crystal; space group; system; theory; remark; result; lab value
ordered Cs0.25Rb0.25K0.5Cl; P2/m; -; WC; -; calculated lowest direct bandgap 5.168 eV; -
Fr2RbH3; I4/mmm; ε_biax = -2% in the (100) plane; r2SCAN; -; static dielectric constant 10.0; -
MgLa2SiO6; C2/m; -; DD-RSH-CAM; -; calculated lowest direct bandgap 6.427 eV; -
Co3In2Ge; Cmmm; -; PBEsol; -; "near-Fermi-level density of states (DOS, window half-width ≈ 0.2 eV) 0.701 states/eV per atom; VRH shear modulus G 56.65 GPa; Young's modulus E in the Hill approximation 151.3 GPa; Poisson's ratio (Voigt–Reuss–Hill average) 0.336; polycrystalline longitudinal sound velocity 4.865 km s⁻¹; v_t (polycrystal) 2.420 km s⁻¹"; -
LiTlZrF6; P312; ε_biax = -1.5% in the (0001) plane; AM05; -; calculated E_gap 5.53 eV; -
LaNiGe; I41md; -; PET-OMat-S (machine-learned potential); without LO-TO splitting; highest optical phonon frequency at Γ 230 cm⁻¹; -
PbTi2SnO6; R3m; -; r2SCAN; -; average electron effective mass 1.44 m_e; -
Zr2TiNi; P4/mmm; -; HSE06; -; average volume per atom 18.1 Å³ per atom; -
ordered Hg0.5Mg0.5Se0.75Te0.25; P-4m2; ε_biax = -1.6% in the (100) plane; v2-sregTM; -; calculated lowest direct bandgap 0.487 eV; -
ordered SbSeBr0.25Cl0.75; P3m1; -1.2% axial strain in the [1-100] direction; GW (G₀W₀@r²SCAN); -; calculated E_gap 1.60 eV; -
MgZrCo4; F-43m; -; HSE06; doubtful: the run may have ended in a false, metastable or unconverged electronic or spin state; min. optical phonon freq. at Γ (imag. as negative) -491.2 cm⁻¹; -
Mn2FeAl3; P4/mmm; +6.75% shear deformation between [001] and [110]; PBEsol; -; "near-Fermi-level density of states (DOS, window half-width ≈ 0.2 eV) 0.724 states/eV per atom; spin polarisation in the vicinity of the Fermi level -45.60 %; largest single-site spin moment (m_max) 2.029 μB; E(ε) − E(0) 24.58 meV per atom; stress in shear 9.594 GPa"; -
LiInF4; Cmmm; -; r2SCAN; -; "mass density 4.550 g/cm3; mean nearest-neighbour (NN) spacing 1.989 angstrom; length of lattice vector a 6.564 angstrom; unit-cell edge length b 6.620 angstrom; lattice parameter c 3.322 angstrom; mean bond length between the In site and its 6 nearest neighbours 2.095 angstrom"; -
AuLiCuPSe4; I-4; +0.5% axial strain in the [001] direction; r2SCAN; -; "E(ε) − E(0) 0.049 meV per atom; axial stress under uniaxial loading (tensile positive) 0.138 GPa"; -
w-AlN; -; -0.5% axial strain in the [0001] direction; r2SCAN; without LO-TO splitting; highest optical phonon frequency at Γ 744 cm⁻¹; AlN (F-43m): highest zone-centre phonon 646 cm⁻¹ (film, infrared spectroscopic ellipsometry)
Bi2OS2; P4/nmm; +1.5% biaxial strain in the (110) plane; HSE06+D3; -; calculated E_gap 1.25 eV; unstrained Bi2OS2 (tetragonal layered, CeOBiS2 type, P4/nmm): band gap 0.99 eV (powder, diffuse reflectance)